Computed values

GGA-PBEsol run on SnSi3C4 (space group P3m1) finished: volume = 12 Å³ per atom
GGA-PBEsol run on C₂GeSi₅ (space group Cm, #8) finished: density of states within about 0.2 eV of the Fermi level = 0.279 states/eV per atom
rigid-ion Morse (force field) run on geikielite (MgTiO3) (space group R-3), at 6 GPa finished: volume = 10 Å³ per atom; vs lab value: MgTiO3 (R-3) at ambient pressure: volume 10.25 Å³/atom (diffraction)
PBE+D3(BJ) run on TiSnS₄ (space group P-3m1, #164), (0001) plane strained biaxially by -1.6% finished: strain normal to the (0001) plane = 0.987 %
RPBE run on SnZnTe₂ (space group R-3m, #166) finished: density of states within about 0.2 eV of the Fermi level = 0.306 states/eV per atom, mean Fermi velocity = 6.894 10⁵ m/s
PBE+D3(BJ) run on Ta4S3Se5 (space group Pm), -1% biaxial strain in the (001) plane finished: calculated band gap = 0.0 eV
HSE06@PBE run on GaB₃P₄ (space group P-43m, #215) finished: calculated band gap = 1.2 eV
r2SCAN meta-GGA run on ZrTiGe₂Si₂ (space group P2, #3), (001) plane strained biaxially by +1% finished: calculated band gap = 0.0 eV
optB86b-vdW run on Bi₂Sb₂SeTe₅, nanosheet (remark: doubtful) finished: electron affinity = 4.4 eV
GGA-PBEsol run on TiSi₂O₆ (space group C2, #5) finished: calculated smallest direct gap = 4.471 eV
GGA-PBE run on ilmenite-type KSbO₃ finished: calculated smallest direct gap = 2.849 eV
RPBE run on MgZnSnGeO₆ (space group R3, #146), at 4 gigapascals finished: calculated band gap = 2.7 eV
GGA-PBEsol run on Fe2Pt3AuNi2 (space group Pmm2) finished: density of states within about 0.2 eV of the Fermi level = 0.982 states/eV per atom, spin polarisation near the Fermi level = -60.39 %, largest spin moment on one atom = 3.117 μB
GGA-PBEsol run on Co₂PtNi (space group P4/mmm, #123) finished: density of states within about 0.2 eV of the Fermi level = 1.043 states/eV per atom, mean Fermi velocity = 3.372 10⁵ m/s, spin polarisation near the Fermi level = -63.75 %, shear modulus (Hill average) = 122.5 GPa, Young's modulus (Hill average) = 314.2 GPa, elastic constant C11 = 348.1 GPa
PET-OMat-S (machine-learned potential) run on Ag2Ni3Sn2 (space group C2/m), +1.5% uniaxial strain along [010] finished: volume = 18 Å³ per atom
GGA-PBE run on Pt₂GeSi (space group Pmc2₁, #26) (remark: doubtful: it includes the strain energy of another functional's geometry) finished: formation energy = -0.5 eV per atom
PBE+rVV10L run on WMoS2Se2 (space group Cm), -0.5% biaxial strain in the (100) plane finished: calculated band gap = 0.7 eV; vs lab value: WMoS2Se2 (alloy, P63/mmc): optical gap 1.74 eV (nanostructure, UV-Vis absorbance)
MACE-MPA-0 (machine-learned potential) run on CoNiO2 (space group Fd-3m) finished: volume = 10 Å³ per atom
GGA-PBEsol run on KBC₇ (space group Amm2, #38) finished: calculated smallest direct gap = 0.480 eV
r2SCAN meta-GGA run on Nb₂CrSe₄ (space group C2/m, #12) (remark: doubtful) finished: volume = 19 Å³ per atom; vs lab value: volume 19.17 Å³/atom (diffraction)
GGA-PBE run on rutile-type ZrO₂ (space group P4₂/mnm, #136) finished: volume = 13 Å³ per atom; vs lab value: ZrO2 (P21/c): volume 11.70 Å³/atom (diffraction)
PBE+U run on KLiMn₃O₆ (space group C2, #5), at 4 gigapascals finished: magnetic moment = 0.3 μB per atom
DFT-LDA run on InS (space group I4/mcm, #140), uniaxial [001] strain of -0.75% finished: calculated band gap = 0.2 eV; vs lab value: unstrained InS (orthorhombic, Pnnm): band gap 2.11 eV (single crystal, 10 K, optical absorption)
DFT-LDA run on TiCo₆Si₆ (space group P6/mmm, #191) finished: magnetic moment = 0.0 μB per atom